Calculated properties

Crystal & Symmetry & Case & Functional & Remark & Result \\
\hline
MnFe3Al8 & P4/mmm & - & DFT-r2SCAN & - & V/N 12.8 A^3/atom \\
BiInSe$_2$ & C2/m, monoclinic & (10$\bar{1}$)-oriented surface & r2SCAN+rVV10 & - & surface energy per unit area 0.38 J/m² \\
ZrTi$_2$Ni$_3$As & Pmmn, orthorhombic & - & DFT-r2SCAN & - & V/N 14.1 A^3/atom \\
AlMo$_3$O$_6$ & R$\bar{3}$, rhombohedral & - & DFT-r2SCAN & the magnetic order is undecided & magnetic moment 0.00 Bohr magnetons per atom \\
Ti$_4$Te$_5$ & C2/m, monoclinic & - & r2SCAN+rVV10 & - & formation enthalpy -0.85 eV/atom \\
VCoB8 & P21/c & - & DFT-r2SCAN & - & magnetic moment 0.09 Bohr magnetons per atom \\
Ce$_3$EuErN$_5$ & C2/m, monoclinic & - & DFT-r2SCAN & 4f moments left out & magnetic moment 0.85 Bohr magnetons per atom \\
Pu$_5$AgHg$_2$ & Cmcm, orthorhombic & - & DFT-r2SCAN & - & magnetic moment 3.98 Bohr magnetons per atom \\
Sc29Ta8Ag43 & I-42m & - & DFT-r2SCAN & - & V/N 19.1 A^3/atom \\
Sr$_3$Y$_2$Sb$_4$ & R3, rhombohedral & - & DFT-r2SCAN & - & ρ$_{calc}$ 5.13 g cm⁻³; ΔE vs. competing phases 82 meV atom⁻¹; atomisation energy per atom 3.89 eV/atom \\
Al4Mo6O15 & R-3c & - & r2SCAN+U & - & magnetic moment 0.00 Bohr magnetons per atom \\
RbCuCoO$_2$ & P$\bar{4}$2$_1$m, tetragonal & - & r2SCAN+U & - & computed minimum vertical gap between the valence and conduction bands 2.32 eV \\
LuTcN3 & Pnma & (111) surface & DFT-r2SCAN & perhaps lowered by a distortion & surface energy per unit area 0.98 J/m² \\
Pd$_2$SnRuTe$_6$ & Pnma, orthorhombic & - & r2SCAN+rVV10 & - & V/N 24.6 A^3/atom \\
chalcopyrite CdSiAs$_2$ & - & - & DD-RSH-CAM with spin-orbit coupling & - & computed energy by which the lowest direct gap exceeds the band gap with the DD-RSH-CAM functional 0.00 eV \\
SrCd$_2$O$_3$ & Immm, orthorhombic & - & DFT-r2SCAN & - & formation enthalpy -1.82 eV/atom \\
Ag$_2$Be$_2$SnS$_5$ & P$\bar{3}$m1, trigonal & - & r2SCAN+rVV10 & - & formation enthalpy -0.53 eV/atom \\
Cu$_3$Sc$_5$S$_4$ & R$\bar{3}$m, rhombohedral & - & DFT-r2SCAN & - & average discharge voltage to a 0.05 V cutoff vs. Li metal 0.25 V; Li storage capacity down to 0.05 V 394 mAh/g; relative volume change upon reaction with lithium down to 0.05 V 62 % \\
Sc$_3$MoN$_5$ & C2/m, monoclinic & - & DFT-r2SCAN & - & formation enthalpy -1.52 eV/atom \\
Sc$_2$MoO$_6$ & P2$_1$2$_1$2$_1$, orthorhombic & - & DFT-r2SCAN & - & V/N 11.7 A^3/atom \\
Mn2Sn2O5 & P-1 & - & r2SCAN+U+rVV10 & - & V/N 13.7 A^3/atom \\
Cd3RhO6 & Ia-3 & - & DFT-HSE06 & - & computed minimum vertical gap between the valence and conduction bands 0.87 eV \\
Ti$_5$SiSb$_2$ & I4/mcm, tetragonal & pH: 7 & a Pourbaix diagram (r2SCAN, with tabulated energies of ions and oxides) & - & Pourbaix decomposition energy at pH 7 and 0 V 2.50 eV/atom; mole fraction of constituent elements other than O and H leached or evolved as gas at 0 V, pH 7 12 %; V(O-containing solid products)/V(parent) at pH 7, E = 0 V 1.1 \\
Sb$_3$Te$_2$S & P$\bar{3}$m1, trigonal & (0001)-oriented surface & r2SCAN+rVV10 & - & E$_{vac}$ − E$_{VBM}$ 4.55 eV \\